First-principles data

At the PBE+D3(BJ) level, In2SeS (space group P-3m1) (-4.5% biaxial strain in the (0001) plane) shows a mean atomic volume of 26.1 Å³/atom.
According to rVV10, WMoSe₂Te₂ (space group P-6m2, #187) (remark: without LO-TO splitting) has a maximum zone-center phonon frequency (no LO-TO splitting) of 278 cm^-1.
Experiment gives TiO2 (P42/mnm) a Young's modulus of 284.2 GPa (density 4250 kg/m3, read from graph). Experiment gives TiO2 (rutile, P42/mnm) a shear modulus of 111 GPa. According to DFT-r2SCAN, TiO₂ (space group Fd-3m, #227) has a polycrystalline shear modulus in the Voigt-Reuss-Hill approximation of 18.40 GPa and a Hill-averaged Young's modulus of 51.96 GPa.
At the PET-OMAD-S (machine-learned potential) level, YNb₃C₃ (space group P-6m2, #187) (-1.5% biaxial strain in the (0001) plane) (remark: doubtful: it relaxed to a cell whose proportions differ from the given one's by over 8%) shows an energy relative to the unstrained structure of 4.638 meV atom⁻¹ and a direction-averaged in-plane stress σip (positive for tension) of -2.239 GPa.
According to PET-OMat-S (machine-learned potential), CuPt-type GaAs₀.₅Sb₀.₅ has a mean atomic volume of 26.9 Å³/atom.
At the DFT-PBEsol level, HfTiIr₂Si₄ (space group Pm, #6) shows a formation energy from the elements of -0.56 eV atom⁻¹.
According to DFT-PBE, BaLi₂Se₂ (space group I4/mmm, #139) has a formation energy from the elements of -1.56 eV atom⁻¹.
According to DFT-HSE06, FePS₃ (space group C2/m, #12) (-1.2% biaxial strain in the (001) plane) (remark: not the ground state) has a net magnetization of 0.00 μB per atom.
When Rh (Fm-3m) is measured, the C44 is 184 GPa (single crystal), the Poisson's ratio is 0.26 (fcc), the longitudinal speed of sound is 6 km/s, the transverse speed of sound is 3.64 km/s (polycrystal) and the Debye temperature is 478 K (from the low-temperature heat capacity, on a sample of 99.98% purity). According to optB88-vdW, face-centered cubic Rh has a second-order elastic constant C44 of 180.8 GPa, a Poisson's ratio from the Hill-averaged bulk and shear moduli of 0.258, a polycrystalline longitudinal elastic wave velocity vl of 6.205 km/s, a shear sound speed (polycrystalline) of 3.546 km/s and a Debye temperature derived from elastic moduli of 483.8 K.
According to DFT-PBE, LiCo₆B₄ (space group P-6m2, #187) (on the lattice of LiCo6P4) has a theoretical energy band gap of 0.00 eV.
At the DFT (LDA) level, TlAlF₄ (space group P4/mmm, #123) shows a formation energy from the elements of -3.27 eV atom⁻¹.
At the DFT (LDA) level, a 2D sheet of InGa₅Te₆ (-2.4% biaxial strain in its plane) shows a VBM depth below vacuum of 4.87 eV.